Computed values

| formula | space group | system | functional | remark | result | experimental value |
|---|---|---|---|---|---|---|
| trigonal In2SSnTe2 | P3m1 | constrained to the In2GeSTe2 lattice | hybrid DFT (HSE06) | - | mean density of states in a window of roughly ±0.2 eV centred on EF 0.248 states/eV per atom | - |
| hexagonal MoS4Se2Ta2 | P-6m2 | under biaxial strain of -1.5% in the (0001) plane | r2SCAN+rVV10 | - | mean density of states in a window of roughly ±0.2 eV centred on EF 0.554 states/eV per atom; energy difference ΔE with respect to the unstrained lattice 7.706 meV/atom; average in-plane stress (tensile positive) -3.922 GPa | - |
| tetragonal Ba2O4Ta | I4/mmm | [001] axis strained uniaxially by -0.8% | DFT (PBEsol) | - | atomic volume 16 A^3/atom | - |
| rock-salt GaTe | Fm-3m | +1.5% uniaxial strain along [001], other dimensions held | rSCAN | - | mean density of states in a window of roughly ±0.2 eV centred on EF 0.403 states/eV per atom; Fermi-surface average of vF 11.13 10⁵ m/s; energy difference ΔE with respect to the unstrained lattice 1.179 meV/atom; uniaxial stress (+ tensile, − compressive) 1.200 GPa | - |
| hexagonal ordered AlTe0.5Se0.5 | P63mc | - | PET-MAD-S 1.6+D3(BJ) (machine-learned potential) | - | stiffness matrix element C44 8.22 GPa; Poisson's ratio νH in the Hill approximation 0.238 | - |
| ST12 Ge | - | under biaxial strain of +1% in the (001) plane | MACE-MPA-0 (machine-learned potential) | - | atomic volume 22 A^3/atom | unstrained Ge (P43212): volume = 20.45 Å³/atom (diffraction) |
| cubic PbTiO3 | Pm-3m | - | MACE-MPA-0 (machine-learned potential) | - | E_f -2.4 eV/atom | PbTiO3 (macedonite, P4mm): formation enthalpy = -2.4847 eV/atom (298.15 K) |
| tetragonal AgF4Sb | P4/mmm | - | vdW-DF-C09 | doubtful: it includes the strain energy of another functional's geometry | E_f -1.9 eV/atom | - |